Computed values

[DFT-r2SCAN] Ag2 Ge1 Hg1 Te4 (I4̄, tetragonal): atomic volume = 32 Å^3/atom
[DFT-PBEsol] Cd2 Cu2 Hg1 S5 (R3m, rhombohedral): formation energy per atom = -0.3 eV per atom
[r²SCANh] CdHg3S2Te2 (Amm2): calculated band gap = 0.3 eV
[GFN1-xTB (tight binding)] lead diselenide (I4/mcm, tetragonal), pressure: 1.5 GPa (remark: without LO-TO splitting): highest optical phonon frequency at Γ = 305 cm^-1
[DFT-PBEsol] Ga1 I4 In2 Na1 (P2/m, monoclinic), +0.75% uniaxial strain parallel to [001]: calculated smallest direct gap = 1.053 eV
[DFT (LDA)] Ga3AlAs2Sb2 (Pmm2), +1.6% biaxial strain in the (100) plane: E_strain = 4.659 meV per atom, avg. in-plane stress (+ = tension) = 1.762 GPa
[DD-RSH-CAM] Ca6 S8 Sn1 (Fm3̄m, cubic): calculated band gap = 3.0 eV
[rSCAN] Al1 As1 Ga2 P2 (Imm2, orthorhombic), biaxially strained by +2% in the (010) plane: calculated smallest direct gap = 1.861 eV
[DFT (LDA)] Ag2 Ge1 Sc1 (P4/mmm, tetragonal) (remark: doubtful): Fermi-surface average of vF = 4.996 10⁵ m/s
[DFT-HSE06] YNi (P21/m) (remark: doubtful: it relaxed to a cell whose proportions differ from the given one's by over 8%): atomic volume = 20 Å^3/atom [observed: YNi (Pnma): volume 20.34 Å³/atom (diffraction)]
[DFT-HSE06] Mn1 Pt1 Ta1 Ti1 (F4̄3m, cubic): N(E) within ~0.2 eV of EF = 0.876 states/eV per atom, Fermi-surface average of vF = 3.594 10⁵ m/s
[DFT-r2SCAN] Cr1 Fe2 N1 Zn1 (P4/mmm, tetragonal): lowest q = 0 optical phonon frequency ν_opt (minus sign if imaginary) = 169.3 cm^-1
[DFT-r2SCAN] H6 Pd1 Pt1 (R3̄, rhombohedral): formation energy per atom = 0.1 eV per atom
[DD-r²SCANH] cubic silicon nitride: calculated smallest direct gap = 5.464 eV [observed: band gap 5.05 eV (γ, spinel)]
[DFT (LDA)] tin(IV) fluoride (I4̄3m, cubic): atomic volume = 12 Å^3/atom [observed: SnF4 (I4/mmm): volume 13.01 Å³/atom (diffraction)]
[optB88-vdW] Ba2 La1 O6 Ru1 (R3̄, rhombohedral) (remark: not the ground state): total magnetic moment per atom = 0.3 μB/atom